First-principles data

Ba2TiTaO6 [P4/mmm], on the lattice of Ba2HfTaO6 by DFT-PBE => D(E) averaged from about 0.2 eV below to about 0.2 eV above EF 0.266 states/eV per atom, DOS spin polarization near EF 25.96 %, maximum spin magnetic moment on a single atom 0.450 μ_B
CaSrHf2O6 [Pmm2] by HSE03 => computed smallest valence-to-conduction band gap at the same k-point 5.463 eV
Al2NP [P-6m2] by PBE+D3(BJ) => computed band gap 0.3 eV
Ba2HfZrO6 [P4/mmm], -1.6% biaxial strain in the (110) plane by DFT-PBEsol => strain perpendicular to the (110) plane 1.107 %
Ti3C2 MXene [P63/mmc] by TPSS (remark: doubtful) => D(E) averaged from about 0.2 eV below to about 0.2 eV above EF 0.281 states/eV per atom
hexagonal WMoS2Se2 [P-6m2, #187] by HSE06@PBE => computed smallest valence-to-conduction band gap at the same k-point 1.098 eV [measured: WMoS2Se2 (alloy, P63/mmc): optical gap 1.74 eV (nanostructure, UV-Vis absorbance)]
Sn3GeSi2N8 [Pm], +1% biaxial strain in the (001) plane by DFT-PBEsol => lattice parameter a 8.212 Å, lattice parameter b 3.203 Å, cell length c 8.230 Å, D_calc 5.206 g/cm3, ⟨dNN⟩ 1.846 Å, shortest Sn–neighbor distance in the first coordination shell 1.980 Å
hexagonal Ba2CuTe3 [P-6, #174] by DFT-PBEsol => V/N 47 Å^3/atom
monoclinic Nb4MnC2S4 [P2/m, #10] by DFT-PBEsol => V/N 14 Å^3/atom
trigonal Hg3Zn3S5Se [P3m1, #156], +2% isotropic strain within the (0001) plane by LAK => computed smallest valence-to-conduction band gap at the same k-point 0.394 eV
hexagonal ThHg2 [P63/mmc, #194] by MACE-MPA-0 (machine-learned potential) (remark: doubtful: it relaxed to a cell whose proportions differ from the given one's by over 8%) => ΔEf -0.3 eV/atom
monoclinic ZrS3 (zirconium trisulfide) [P21/m, #11], cell parameters taken from TiS3 by PBE+D3(BJ) => ⟨dNN⟩ 2.315 Å, average distance from the Zr site to its 8 nearest neighbors 2.562 Å
monoclinic Pt2SSe2Te [Pm, #6] by LAK (remark: doubtful: it includes the strain energy of another functional's geometry) => ΔEf -0.3 eV/atom
rhombohedral TiBiFe2O6 [R3, #146] by DFT-PBEsol (remark: not the ground state; doubtful: the result may have an error that comes from the set-up or the analysis) => longest Fe bond length in the first coordination shell 2.185 Å
hexagonal ordered Zr0.5Hf0.5N [P-6m2, #187] by AM05 => D(E) averaged from about 0.2 eV below to about 0.2 eV above EF 0.258 states/eV per atom
rhombohedral ordered Mg0.4Zn0.6O [R3m, #160] by DFT-PBEsol => ΔEf -2.0 eV/atom